r2SCAN+rVV10 run on NdBi₂ intermetallic (Cmce) finished: cell volume per atom = 31.6 Å³ per atom
DFT (r2SCAN) run on BeZnC (F-43m) finished: cell volume per atom = 9.2 Å³ per atom
DFT (r2SCAN) run on Ti7MoN8 (R3m), no spin finished: cell volume per atom = 9.6 Å³ per atom
DFT (r2SCAN) run on Rb₄ZnGa₁₂Sb₄P₆ (I4̄3m) finished: cell volume per atom = 23.9 Å³ per atom
DFT (r2SCAN) run on LuHg₂ intermetallic (P6/mmm) finished: cell volume per atom = 22.8 Å³ per atom
DFT (r2SCAN) run on Nb8AuIn (Cmmm) finished: cell volume per atom = 18.3 Å³ per atom
DFT (r2SCAN) run on SrGe₂O₅ (Cmce) finished: cell volume per atom = 11.4 Å³ per atom
rev-vdW-DF2 run on trifluoramine oxide (NOF₃) (R3m) finished: cell volume per atom = 15.8 Å³ per atom
r2SCAN+U run on calcium tungsten oxide Ca₂WO₅ (P2₁) finished: cell volume per atom = 12.9 Å³ per atom
DFT (r2SCAN) run on ScSeS (P1̄) finished: cell volume per atom = 21.5 Å³ per atom
DFT (PBEsol) run on MgRh₂Sn₄ intermetallic (R3̄m) finished: cell volume per atom = 21.6 Å³ per atom
r2SCAN+rVV10 run on K₂Hg₃Cd₃PoTe₆ (P6̄) finished: cell volume per atom = 33.8 Å³ per atom
r2SCAN+rVV10 run on Pb3BiTe2 (P-3m1) finished: cell volume per atom = 33.8 Å³ per atom
r2SCAN+rVV10 run on niobium vanadium selenide NbV₂Se₆ (P3̄1m) finished: cell volume per atom = 21.4 Å³ per atom
vdW-DF-cx run on ScTaNb4S18 (Pm) finished: cell volume per atom = 18.4 Å³ per atom
r2SCAN+U run on vanadium dioxyfluoride (VO₂F) (C2/m) finished: cell volume per atom = 13.6 Å³ per atom
hybrid DFT (HSE06) run on aluminum molybdenum oxide Al₆MoO₁₂ (R3̄) finished: cell volume per atom = 8.8 Å³ per atom
DFT (r2SCAN) run on Be2SnSiP4 (I-4) finished: cell volume per atom = 18.2 Å³ per atom
HSE06+D3 run on Ag₂HgSiSe₃S (Cm) finished: cell volume per atom = 23.8 Å³ per atom
r2SCAN+rVV10 run on Tl₂GeS₄ (P2₁/c) finished: cell volume per atom = 25.9 Å³ per atom
DFT (r2SCAN) run on IrP2 (Pbca) finished: cell volume per atom = 15.1 Å³ per atom
DFT (r2SCAN) run on Bi4GeTe7 (P-3m1) finished: cell volume per atom = 34.8 Å³ per atom
DFT (r2SCAN) run on Nb₂Ni intermetallic (Fmmm) finished: cell volume per atom = 15.4 Å³ per atom
r2SCAN+D4 run on HfSeS (P3m1) finished: cell volume per atom = 24.2 Å³ per atom
DFT (r2SCAN) run on orthorhombic AgSCN (Pnnm) finished: cell volume per atom = 20.2 Å³ per atom [observed: volume 20.16 Å³/atom (diffraction)]
DFT (r2SCAN) run on rubidium magnesium chloride Rb₂MgCl₄ (Pnma) finished: cell volume per atom = 37.8 Å³ per atom
B3LYP run on NaAl(CN2)2 (Pnnm) finished: cell volume per atom = 11.1 Å³ per atom
DFT (r2SCAN) run on Cs₂Zn₂As₂Cl (I4/mmm) finished: cell volume per atom = 28.3 Å³ per atom
DFT (r2SCAN) run on Li4Al3Te6I (R3) finished: cell volume per atom = 30.4 Å³ per atom
r2SCAN+rVV10 run on lanthanum thorium arsenide LaThAs₂ (P4/mmm) finished: cell volume per atom = 27.9 Å³ per atom
DFT (r2SCAN) run on lithium gallium titanium oxide LiGaTi₂O₆ (C2/m) finished: cell volume per atom = 10.2 Å³ per atom
DFT (r2SCAN) run on TiCoPo (F4̄3m) finished: cell volume per atom = 18.7 Å³ per atom